Calculations on CSi3 [P3m1] (uniaxially strained by -2.4% along [0001]) with Tersoff (force field) yield a strain-induced change in total energy of 7.720 meV atom⁻¹ and a uniaxial normal stress (compression negative) of -7.130 GPa.
Calculations on cubic perovskite KMgF3 [Pm-3m] with PBEsol+D3(BJ) (remark: doubtful) yield a harmonic mean of the directional hole effective masses of 2.402 mₑ.
With DFT (PBE), we obtain for Co3NiSi8 [Cmmm] ((010)-plane biaxial strain: +1.6%) an average volume per atom of 13 A^3/atom.
Calculations on KNbSe3 [R3m] with r2SCAN meta-GGA yield a ρ_calc of 4.425 g/cm3, a mean NN distance of 2.631 angstrom, a lattice parameter along the a axis of 7.231 angstrom, a c of 9.171 angstrom and a mean first-shell distance at the Se site of 2.384 angstrom.
With r2SCAN meta-GGA, we obtain for Cd2TeSe [Cm] (+3% uniaxial strain along [010]) a lattice parameter along the a axis of 16.45 angstrom, a b-axis lattice constant of 4.636 angstrom, a c of 7.631 angstrom, a ρ_calc of 5.557 g/cm3, a mean NN distance of 2.716 angstrom and a shortest Cd–neighbor distance in the first coordination shell of 2.660 angstrom.
With DFT (PBEsol), we obtain for MoHfO5 [Pm] (+1.5% (001) biaxial strain, out-of-plane dimension fixed) a mean NN distance of 1.885 angstrom, a shortest O–neighbor distance in the first coordination shell of 1.773 angstrom and a distance from oxygen to the furthest atom in its first coordination sphere of 2.182 angstrom.
Calculations on Cd3SnS4 [P4/mmm] with rev-vdW-DF2 yield a ρ_calc of 5.673 g/cm3, a mean NN distance of 2.716 angstrom, a lattice parameter along the a axis of 3.935 angstrom, a c of 11.04 angstrom and an average Cd-site bond length (3 nearest neighbors) of 2.743 angstrom.
Calculations on Sc7InN8 [P2/m] (+3% biaxial strain in the (001) plane) with DFT (PBE) yield an average volume per atom of 12 A^3/atom.
Calculations on MoZrS4 [P-6m2] (uniaxially strained by -1.6% along [0001]) with PBE+D3(BJ) yield an average volume per atom of 19 A^3/atom.
With DFT (PBEsol), we obtain for AuPtFe6 [P4/mmm] (uniaxially strained by +1.5% along [110]) a net spin moment of 2.0 μB/atom.
With DFT (PBEsol), we obtain for Rb4NCl [C2/m] ((001)-plane biaxial strain: -3.6%) a distance from nitrogen to the furthest atom in its first coordination sphere of 2.861 angstrom and a lattice strain perpendicular to the (001) planes of 1.575 %.
Measurements on Mg2SiO4 (Pnma) find a volume of 10.37 Å³/atom (298 K, diffraction). With PBE+D3, we obtain for Mg2SiO4 [Pbam] an average volume per atom of 9 A^3/atom.
Calculations on NiAs-type SnAu (4 GPa) with DFT-LDA yield a D(E) averaged from about 0.2 eV below to about 0.2 eV above E_F of 0.307 states/eV per atom and a mean Fermi velocity ⟨v_F⟩ of 11.37 10⁵ m/s.
Calculations on Pt3ReSSe7 [P3m1] with DFT (PBE) (remark: doubtful: it includes the strain energy of another functional's geometry) yield a heat of formation of -0.3 eV/atom.
With PET-MAD-S 1.6 (machine-learned potential), we obtain for TaC [F-43m] (under +2.25% shear between [001] and [110]) a strain-induced change in total energy of 1.886 meV atom⁻¹ and a shearing stress of 1.928 GPa.
With WC, we obtain for TaTiC2 [R-3m] a D(E) averaged from about 0.2 eV below to about 0.2 eV above E_F of 0.295 states/eV per atom and a mean Fermi velocity ⟨v_F⟩ of 6.733 10⁵ m/s.